r2SCAN0 run on monoclinic Ag₂MgSnS₃Se (Cm) finished: cell volume per atom = 24.5 A^3/atom
EAM (force field) run on tetragonal MgAu₃ (I4/mmm) finished: cell volume per atom = 17.6 A^3/atom [measured: MgAu3 (Cmcm): volume 16.92 Å³/atom (diffraction)]
PBEsol run on Ga5P4Sb (R3m) finished: cell volume per atom = 21.7 A^3/atom
r²SCAN run on rhombohedral In₄P₃N (R3m) finished: cell volume per atom = 23.1 A^3/atom
GFN1-xTB (tight binding) run on orthorhombic Ga₃PAs₂ (Imm2) finished: cell volume per atom = 23.5 A^3/atom
HSE06+D3 run on monoclinic Mg₄BrClI₆ (Cm) finished: cell volume per atom = 33.1 A^3/atom
HSE06+D3(BJ) run on trigonal IrTeI (P3m1) (remark: doubtful: it relaxed to a cell whose proportions differ from the given one's by over 8%) finished: cell volume per atom = 25.0 A^3/atom
PBEsol run on orthorhombic PbZnS₂ (Pmn2₁), pressure: 1 GPa finished: cell volume per atom = 23.8 A^3/atom